rock-salt SSr (No. 225), 6 GPa / PET-OMat-S (machine-learned potential) / volume 25.2 Å³ per atom; vs experiment: SSr (Fm-3m) at ambient pressure: volume = 27.14 Å³/atom (diffraction)
In2Te3, 2D sheet, in the unit cell of Sb2Te3 / SCAN / electron affinity 4.01 eV
Cr5Fe2Na5O12 (No. 5) / PBE+U / formation energy -2.01 eV per atom
ClNaO6Sr2 (No. 225) / HSE06@PBE / calculated smallest direct gap 3.174 eV
AsI3 (No. 148), 0.5 GPa / r2SCAN / hole mass (harmonic mean over directions) 1.014 m_e
O4SiSn (No. 65) / PBE / volume 10.3 Å³ per atom
Na4SSe (No. 123), (001) plane strained biaxially by -2% / r2SCAN+D3(BJ) / calculated band gap 2.91 eV
ZrTaWSi6 (P2) / PBEsol / lattice constant a 4.764 Å / lattice constant b 6.583 Å / lattice constant c 4.784 Å / density 7.930 g/cm³ / mean distance to the nearest neighbour 2.557 Å / β of the conventional cell 119.4 °
Co2MgO3 (No. 44) / SevenNet-0 (machine-learned potential) (remark: not the ground state; without LO-TO splitting) / highest zone-center phonon 484 cm⁻¹
Ti2HgO2 (P4mm) / LDA (remark: doubtful: it relaxed to a cell whose proportions differ from the given one's by over 8%) / volume 15.4 Å³ per atom
AlGa2P3 (No. 8) / LDA (remark: doubtful: it includes the strain energy of another functional's geometry) / formation energy -0.49 eV per atom
Al2AsP (No. 160), (11-20) plane strained biaxially by +0.75% / PBEsol / volume 21.9 Å³ per atom